{"compound": "digold sulfide (Au2S)", "space_group": "Pn-3m, #224", "system": "+1.6% uniaxial strain along [111]", "experiment": "unstrained Au2S (Pn-3m): volume 21.09 Å³/atom (diffraction)", "method": "DFT-PBEsol", "cell volume per atom [Å³/atom]": 24.0}
{"compound": "Ag2In2STe3", "space_group": "C2, #5", "system": "at 1.5 GPa", "method": "DFT-HSE06", "lowest zone-centre optic mode frequency (negative when imaginary) [1/cm]": 28.49}
{"compound": "NaClF2", "space_group": "P63/mmc, #194", "method": "TM", "cell volume per atom [Å³/atom]": 16.4}
{"compound": "HgZn2S2Se", "space_group": "Imm2, #44", "method": "DFT-HSE06", "lattice parameter a [Å]": 3.979, "b-axis lattice constant [Å]": 12.07, "unit-cell parameter c [Å]": 5.686, "calculated density [g/cc]": 5.768, "average distance from each atom to its closest neighbor [Å]": 2.404, "Hg–neighbour distance averaged over the 4 closest atoms [Å]": 2.600}
{"compound": "KTlI2", "space_group": "R3m, #160", "system": "+4.5% uniaxial strain along [11-20], other dimensions held", "method": "DFT-PBEsol", "lowest zone-centre optic mode frequency (negative when imaginary) [1/cm]": 36.00, "orientationally averaged electronic relative permittivity εr,∞": 4.005, "n_avg (long-wavelength limit, mean over directions)": 2.001}
{"compound": "MgHfZrZn", "space_group": "P4mm, #99", "method": "DFT-PBEsol", "remark": "doubtful", "average Fermi velocity [10⁵ m/s]": 3.029}
{"compound": "SnSi3", "space_group": "Cmcm, #63", "system": "-2.25% biaxial strain in the (100) plane", "method": "DFT-r2SCAN", "remark": "doubtful", "elastic strain energy [meV atom⁻¹]": 9.903}
{"compound": "HfRuIrAl", "space_group": "F-43m, #216", "method": "DFT (LDA)", "lowest zone-centre optic mode frequency (negative when imaginary) [1/cm]": 175.2}
{"compound": "Sc4LiCu", "space_group": "Cmmm", "method": "DFT (LDA)", "remark": "doubtful: a missing or small moment may come from starting with too little spin, or none", "maximum atom-resolved spin moment [μB]": 0.000}
{"compound": "wurtzite AlN", "space_group": "P63mc", "experiment": "shear modulus 127 GPa (ceramic, hot pressed, 1% porosity), Young's modulus 330 GPa (commercial ceramic), C11 419 GPa (wurtzite, ultrasonics), C12 148.5 GPa (single crystal, ultrasonic pulse-echo), C13 100 GPa (wurtzite, 300 K), C33 389 GPa (wurtzite, 298 K)", "method": "DFT-r2SCAN", "G_VRH [GPa]": 133.9, "E_VRH [GPa]": 331.9, "second-order elastic constant C11 [GPa]": 412.0, "second-order elastic constant C12 [GPa]": 139.7, "second-order elastic constant C13 [GPa]": 105.8, "second-order elastic constant C33 [GPa]": 387.5}
{"compound": "Al2In2P2AsSb", "space_group": "P1, #1", "method": "DFT-HSE06", "cell volume per atom [Å³/atom]": 25.5}
{"compound": "SrRuO3", "space_group": "I4/mcm", "method": "DFT-r2SCAN", "remark": "without LO-TO splitting", "highest-frequency Γ mode without LO–TO splitting [1/cm]": 644}